Computed values

the tetragonal HgZnI₄(112) surface (#110) was studied in r²SCAN, where its surface energy per unit area equals 0.1 J m⁻².
rhombohedral arsenic tritelluride was studied in HSE06+D3, where its volume per atom equals 26 Å^3/atom. Measurements on As2Te3 (C2/m) find a volume of 28.25 Å³/atom (diffraction).
Ni3Rh8 (C2/m) was studied in r²SCAN, where its density ρ equals 11.56 g/cm^3, its ΔE vs. competing phases equals 40 meV per atom, its cohesion energy equals 5.19 eV per atom and its total DOS at the Fermi energy equals 1.23 per eV per atom.
Within r²SCAN, TaBO4 (I41/amd) is found to have a formation energy from the elements of -2.9 eV per atom.
triclinic Nb₃VO₅ (#2) was studied in r2SCAN+U, where its B0 equals 152 GPa.
Within r²SCAN, orthorhombic Ba₃InP₃ (#64) (gap: G0W0, wavelength: 589, thickness: 50) is found to have a calculated Kane parameter Ep for the transition across the lowest direct bandgap of 0.00 eV.
Within r²SCAN, the hexagonal yttrium(III) sulfide(10-10) surface (#176) is found to have a VBM depth below vacuum of 5.6 eV.
orthorhombic Ti₅Fe₁₆Al₄Si₃ (#71) was studied in r²SCAN (remark: the magnetic order is undecided), where its largest atomic magnetic moment equals 2.62 μ_B, its saturation magnetic polarisation Js equals 0.00 T, its magnitude of the spin polarization at the Fermi level equals 0.00 % and its ferromagnetic stabilization energy relative to the lowest competing magnetic order equals -1 meV per magnetic atom.
Within r2SCAN+D4, the (010) surface of Pt2Ag5H4 (Cmmm) is found to have a work function of 4.6 eV.
Within r²SCAN, the tetragonal Nb₂WO₃(210) surface (#123) is found to have a surface energy per unit area of 1.9 J m⁻².
Within r²SCAN, monoclinic BaNi₃O₆ (#12) is found to have a B0 of 110 GPa.
Within r2SCAN+rVV10, cubic platinum disulfide (#227) is found to have a mh* along the heaviest direction of 2.03 m_0, a separation ΔE between the top valence band and the next lower band at the hole band edge of 0.49 eV, a minimum VB1–VB2 splitting over states near the VBM of 0.00 eV and a splitting between the spin-up and spin-down valence band maxima of 0.00 eV.